BiSbSTeSe [#8], (100) plane strained biaxially by -1% by r2SCAN+D3(BJ) (remark: without LO-TO splitting) => highest phonon wavenumber at q = 0 (without LO–TO splitting) 241 cm⁻¹
ZnS [#156], (11-20) plane strained biaxially by -2% by DFT-PBEsol (remark: without LO-TO splitting) => highest phonon wavenumber at q = 0 (without LO–TO splitting) 350 cm⁻¹; vs experiment: unstrained ZnS (F-43m): highest zone-centre phonon 276.9 cm⁻¹ (inelastic neutron scattering at room temperature)
CaKRbO₂ [#107] by DFT (LDA) (remark: without LO-TO splitting) => highest phonon wavenumber at q = 0 (without LO–TO splitting) 519 cm⁻¹
Nb₂BaO₆ [#12], -1.6% [001] uniaxial strain by SevenNet-l3i5 (machine-learned potential) (remark: without LO-TO splitting) => highest phonon wavenumber at q = 0 (without LO–TO splitting) 824 cm⁻¹